Calculated properties

Q: What does HSE06 on r2SCAN geometries give for a Zn atom (with a share of the trapped electrons; neighbours O at 1.99, 2.08 and 2.16 Å; nearest metal Ga at 2.52 Å; 1.64 Å from the defect) at an O vacancy (charge 0; the missing O was bonded to 1 In, 1 Ga and 1 Zn; nearest metals Ga at 1.4 Å, Zn at 1.6 Å, In at 2.4 Å, Ga at 3.1 Å and In at 3.4 Å) in a-InGaZnO (In:Ga:Zn = 1:3:2) (remark: such values missed their lab check; a learned potential made the glass)?
A: The QCC C_Q for Zn-67 is -20.9 MHz and the ηQ is 0.54.

Q: What does PBEsol + defect scattering theory give for a Ti dopant on a Sc site in Al₃Sc (scandium trialuminide) (space group Pm3̄m) (remark: not checked against measurements)?
A: The Δρ0/c in the dilute limit is 2.26 μΩ cm per at.%.

Task: estimate the DFT (PBEsol) result for the prismatic edge ⟨a⟩ dislocation in Ti (titanium) (space group P6₃/mmc) (Burgers vector 1/3⟨11-20⟩, line along [0001], glide plane (1-100), dipole array with cores 23 Å apart) (remark: not checked against measurements).
Answer: lowest Voronoi volume change per atom with respect to the bulk, dislocation core -4.4 %, upper limit of the per-atom Voronoi volume change with respect to the perfect crystal, core region 10.2 % and edge-component core width (25%–75% of the slip) 10.8 Å

Task: estimate the r2SCAN meta-GGA result for F-doped β-Ga₂O₃ (C2/m, 5.56% of O sites substituted, 3.2×10²¹ cm⁻³) (periodic array of neutral dopants, site beside 3 Ga (1 of them tetrahedral), at the undoped r2SCAN lattice, site symmetry m, no spin-orbit coupling) (remark: not checked against measurements; another form is close in energy, and other methods may prefer it).
Answer: free electrons per dopant 1

Task: estimate the a collision-limit estimate on ωB97M-V//PBE0-D3(BJ) result for the gas-phase reaction [Ti(SH)4]2 → 2 Ti(SH)4 (remark: not checked against measurements).
Answer: log10(k∞,max/s⁻¹) at 200 °C 12.0

Q: What does r2SCAN+rVV10 give for a supported Mo_6 cluster on bare α-MoO₃(010) (lowest form found, unreacted with the surface) (remark: this method missed its lab check; an atom lies within the surface; a larger cell may hold a lower, longer shape)?
A: The −E_form per atom of the adsorbed cluster, relative to isolated adatoms (positive = stable) is 0.03 eV, the E_detach (one atom to an isolated adatom) is -0.39 eV, the excess energy per atom relative to the bulk metal is 1.14 eV, the binding energy per atom relative to free atoms (positive = bound) is 4.85 eV, the ΔE of fission into supported clusters of size 4 and 2 is -1.15 eV and the ΔE of fission into supported clusters of size 3 and 3 is -1.44 eV.

Task: estimate the r2SCAN + a Boltzmann size-effect model result for rock-salt hafnium nitride (space group Fm3̄m) ((001) top surface, current in that plane and perpendicular to [110], single crystal with fully diffuse surfaces) (remark: not checked against measurements; its bulk resistivity comes from a calculation that missed its lab check).
Answer: square-wire resistivity at 295 K and 5 nm linewidth 28.2 micro-ohm cm, square-wire resistivity at 295 K and 10 nm linewidth 21.4 micro-ohm cm and square-wire resistivity at 295 K and 20 nm linewidth 18.2 micro-ohm cm

Q: What does DD-RSH-CAM give for P on B's site in h-BN (space group P63/mmc)?
A: The distance between P and its nearest neighbor N in the +2 charge state is 1.59 Å, the magnitude of the P displacement from its lattice site for defect charge +2 is 0.77 Å, the distance between P and its nearest neighbor N in the +1 charge state is 1.61 Å, the magnitude of the P displacement from its lattice site for defect charge +1 is 0.48 Å, the distance between P and its nearest neighbor N in the 0 charge state is 1.68 Å and the magnitude of the P displacement from its lattice site for defect charge 0 is 0.60 Å.

Q: What does r2SCAN+rVV10 give for NH3 adsorbed on hydroxylated bixbyite In2O3(111), with 3.4 bridging OH per nm² (coverage 0.56 per nm², intact)?
A: The closest bonding distance of adsorbate N to surface In is 2.29 Å, the min. d(H···O), H-bond with the adsorbed molecule's N-H as the donor is 1.81 Å and the largest change in nitrogen-hydrogen bond length on adsorption is 0.021 Å.

Task: estimate the r2SCAN meta-GGA result for an O atom (bonded to 2 In and 1 Ga; 1.82 Å from the defect) at interstitial H (charge +1; as a hydroxyl; nearest metals In at 2.4 Å, In at 2.6 Å, Ga at 2.7 Å, In at 3.1 Å and In at 3.3 Å) in a-InGaZnO (In:Ga:Zn = 2:2:1) (remark: such values missed their lab check; a learned potential made the glass; includes a lasting rearrangement of the glass).
Answer: C_Q(¹⁷O) 4.85 MHz and ηQ 0.69

Task: estimate the dielectric-dependent range-separated hybrid r2SCAN result for OH-substituted 1T-ZrSe₂ single layer, OH on the Se sublattice, free-standing.
Answer: preferred charge state when the Fermi level lies at the middle of the band gap 1 e, q_max (stable charge states) 1 e and lowest stable charge state -1 e

Q: What does r2SCAN meta-GGA give for an O atom (bonded to 2 Ga; to 1 In and 2 Ga without the defect; 1.56 Å from the defect) at interstitial H (charge -1; as a hydroxyl; nearest metals Ga at 2.4 Å, Ga at 2.5 Å, Ga at 2.7 Å, In at 2.8 Å and Ga at 2.9 Å) in amorphous-phase InGaZnO₄ (remark: not checked against measurements; a learned potential made the glass; it may ionize in a larger cell; metals trap two of the electrons, and in HSE06 such forms are almost never as stable as charge +1; without the cell's charged background, about 0.2 eV higher per unit of positive charge; with the core hole its sign may differ)?
A: The initial-state oxygen 1s core-electron binding energy minus its mean value in the film without defects is 0.17 eV and the change in the atom's initial-state O 1s binding energy on introducing the defect is -0.27 eV.

Task: estimate the r2SCAN+rVV10 + transition-state theory with a kT/h prefactor result for a regular Si-O bond near the interface of Al2O3 on Si(001) (0.0 Å into the Si from interface 1, the upper (001) face of Si against Al2O3, total charge 0, reaction: Si-O + H2O → Si-OH + H-O) (remark: one path at one site in one model; the bonds that change differ from those named; not checked against measurements).
Answer: lg(kf/s⁻¹), ZPE-corrected, at 125 °C -13.4, lg(kf/s⁻¹), ZPE-corrected, at 400 °C -2.4, decadic logarithm of the ZPVE-corrected rate constant of the reverse reaction in s⁻¹ at 125 °C 2.6 and decadic logarithm of the ZPVE-corrected rate constant of the reverse reaction in s⁻¹ at 400 °C 7.1

Q: What does HSE06 hybrid DFT give for a Ru dopant on a Hf site in baddeleyite-type hafnia (charge +2, spin 1, about C1 symmetry, nucleus: O with 1 Ru at 2.03 Å and 3 Hf at 2.22 to 2.35 Å, 2.03 Å from the atom with the most spin)?
A: The ¹⁷O A_iso is -4.91 MHz, the b(¹⁷O) in A∥ = a + 2b is 5.34 MHz, the electric quadrupole interaction constant eQV_zz/h of O-17 is -6.19 MHz, the quadrupolar asymmetry parameter ηQ is 0.33, the N↑ − N↓ in the atom's Voronoi cell is 0.077 electrons and the atomic s spin population ρs (PAW sphere) is 0.001 electrons.

Task: estimate the binary-encounter-Bethe (BEB) theory on Hartree-Fock orbitals with an ωB97M-V threshold result for gaseous Ni(CO)3(py) (name: tricarbonyl(pyridine)nickel) (remark: not checked against measurements; its ionization threshold is unsure; Hartree-Fock's electronic state may differ from DFT's).
Answer: peak value of the total electron ionisation cross-section Q_ion 22.4 Å² and electron energy at the peak of the ionisation cross section 96 eV

Task: estimate the scalar-relativistic MP2 result for a free pair of neutral aluminum and barium atoms (lowest electronic state found, head-on collision, by centre-of-mass energy) (remark: not checked against measurements).
Answer: r_min(E = 1 eV) 2.426 Å, r_min(E = 3 eV) 2.141 Å, r_min(E = 10 eV) 1.775 Å, r_min(E = 30 eV) 1.457 Å, r_min(E = 100 eV) 1.103 Å and r_min(E = 300 eV) 0.803 Å

Task: estimate the r2SCAN+rVV10 result for the reaction BuSH → C4H9S* + H* (by C-H scission; BuSH = butanethiol) on bare NiSi(010) slab cut from the Pnma cell with b as its shortest edge (1.13 nm² cell) (remark: not checked against measurements; the slab has a lower form).
Answer: ΔEr for forming the adsorbed products from the non-interacting reactants -0.40 eV

Q: What does transition-state theory on r2SCAN+rVV10 give for the reaction O-H* + Hf(OiPr)4 → O-Hf(OiPr)3* + iPrOH (Hf(OiPr)4 = tetraisopropoxohafnium) on β-Si3N4(0001) with 6.0 OH and 6.0 NH per nm² (1.50 nm² cell, gas at 10 Pa) (remark: not checked against measurements; the slab has a lower form)?
A: The Arrhenius activation energy for desorption of the gaseous product at 250 °C is 0.83 eV, the log10 of the pre-exponential factor for product desorption in s⁻¹ at 250 °C is 18.6 and the log10 k_des (k_des in s⁻¹) for the gaseous product at 250 °C is 10.6.

Q: What does RPBE//rev-vdW-DF2 give for SiH₂SiH₂* → 2 SiH₂* on Si-terminated NbSi₂(101̄2) (remark: not checked against measurements; an adsorbate has partly split)?
A: The energy of reaction with all species adsorbed separately is -0.11 eV.

Q: What does ωB97X-D3(BJ) give for gaseous IrCl(PF3)2 (name: chlorobis(trifluorophosphine)iridium)?
A: The Hirshfeld charge q(Ir) is -0.06 e, the Hirshfeld charge q(Cl) is -0.20 e and the Hirshfeld charge on each trifluorophosphine ligand is 0.13 e.

Task: estimate the ωB97M-V/SMD//B3LYP-D4 result for the aqueous cleavage of the Si-O bond of Si(CH3)3-OSiH3 (a cluster model of a low-k organosilicate) by HF (3 further explicit waters, etchant at 1 mol/L, associative path) (remark: this method missed its lab check).
Answer: ΔE_elec of the reactant complex vs. separated reactants -22.8 kJ/mol, ΔE_elec of TS1 (Si–F formation, 2 H transfers) vs. separated reactants 46.0 kJ/mol, electronic energy change on forming the intermediate adduct from the isolated reactants 43.3 kJ/mol, electronic energy of the second transition state (Si–O bond breaking with 2 hydrogen transfers) with respect to the isolated reactants 45.6 kJ/mol and electronic energy change from the isolated reactants to the product complex -36.9 kJ/mol

Q: What does scalar-relativistic ωB97M-V give for a free pair of neutral calcium and technetium atoms (lowest electronic state found, classical scattering by the repulsive part of the potential, by centre-of-mass energy) (remark: not checked against measurements)?
A: The σm at 100 eV is 3.86 Å², the σm at 300 eV is 2.41 Å², the σm at 1000 eV is 1.31 Å² and the σm at 3000 eV is 0.646 Å².

Q: What does LAK on r2SCAN geometries give for an O atom (bonded to 1 Ga and 2 Zn; 3.41 Å from the defect) at interstitial H (charge -1; as H on metal; nearest metals Zn at 1.7 Å, Ga at 1.7 Å, Zn at 3.1 Å, Ga at 3.2 Å and Zn at 3.2 Å) in a-GaZnO (Ga:Zn = 5:1) (remark: such values missed their lab check; a learned potential made the glass; usually not the lowest form at this charge; includes a lasting rearrangement of the glass)?
A: The C_Q(¹⁷O) is 4.55 MHz.

Q: What does r2SCAN meta-GGA give for In₃Rh (space group P4₂/mnm)?
A: The a is 7.027 Å and the unit-cell edge length c is 7.190 Å.
Experimentally, it has a = 6.983, c = 7.111 Å (single crystal, single-crystal XRD).

Task: estimate the vdW-DF2 result for PH₃/Ru(0001), clean surface (coverage 0.99 per nm², intact) (remark: at best metastable, as a reacted form is lower in r2SCAN+rVV10).
Answer: closest bonding distance of adsorbate P to surface Ru 2.37 Å

Q: What does rev-vdW-DF2 give for the reaction HCOOH* → HCOO* + H* on Ir(111) (remark: this method missed its lab check)?
A: The activation energy from the adsorbed reactant is 0.39 eV and the transition-state energy referenced to the vapor-phase reactant is -0.35 eV.

Q: What does ωB97M-V/SMD//B3LYP-D4 give for SiH₂(SiH₃)-Cl + H2O (aqueous Si-Cl cleavage assisted by HF, cluster model of halogen-etched Si) (3 further explicit waters, etchant at 1 mol/L, associative path) (remark: this method missed its lab check)?
A: The Gibbs free energy of association of the separated reactants into the reactant complex at 25 °C is 27.5 kJ/mol, the free energy ΔG of the reaction intermediate referenced to infinitely separated reactants (adduct, 25 °C) is 21.6 kJ/mol, the ΔG‡ of the second TS (Si–Cl scission with H transfer, 25 °C) measured from the separated reactants is 31.2 kJ/mol and the ΔGPC relative to isolated reactants (T = 25 °C) is 13.2 kJ/mol.

Task: estimate the r2SCAN+rVV10 result for a surface Co atom (bonded to 9 Co, and to Mo of the adsorbate; 0.2 Å below the adsorbate-free surface's top heavy atom) beside reacted MoCl5 (split into Cl4Mo (on Co) and Cl (on Co)) on Co(0001) (clean surface) (coverage 1.19 per nm²) (remark: other products may be lower).
Answer: smallest bond length d(Co–Co) 2.28 Å, largest bonded Co–Co distance 2.53 Å and length of the Co-Mo bond to the adsorbed species 2.20 Å

Q: What does HSE06 on r2SCAN geometries give for a Zn atom (bonded to 5 O; 3.33 Å from the defect) at an O vacancy holding one H (charge -1; as H on metal; the missing O was bonded to 2 In and 1 Zn; nearest metals In at 1.7 Å, In at 2.1 Å, Zn at 2.1 Å, In at 3.4 Å and In at 3.5 Å) in a-InGaZnO (In:Ga:Zn = 4:2:3) (remark: such values missed their lab check; a learned potential made the glass; metals trap two of the electrons, and in HSE06 such forms are almost never as stable as charge +1)?
A: The QCC C_Q for Zn-67 is 20.4 MHz.

Q: What does DFT (PBEsol) give for polar orthorhombic (Pca21) HfO₂ with Ca on 3.12% of the cation sites and compensating vacancies on 1.56% of the O sites ((001) film at -3% biaxial strain, one quasi-random Hf31CaO63 cell, uniform polarization reversal with the polar and spacer layers swapping roles) (remark: the same calculation in r2SCAN+rVV10 missed its lab check; real films switch at far lower fields)?
A: The intrinsic coercive field for forward switching, from the steepest slope of the energy path is 14.7 MV/cm and the homogeneous-switching coercive field from the path's steepest slope, backward is 14.1 MV/cm.

Task: estimate the B3LYP-D4/C-PCM result for the fourth transition state in the aqueous cleavage of the Ge-O bond of GeF3-OGe(OH)3 (a cluster model of GeO2) by F⁻ (3 further explicit waters, etchant at 1 mol/L, associative path; at this point: Ge-O breaks).
Answer: r(Ge–O_leaving) 3.149 Å and magnitude of the imaginary vibrational frequency 66 cm-1

Task: estimate the ωB97M-V//r2SCAN+rVV10 result for iPrOH adsorbed on bare MgO(100) (coverage 0.71 per nm², intact).
Answer: energy of adsorption, negative when adsorption is favorable -0.78 eV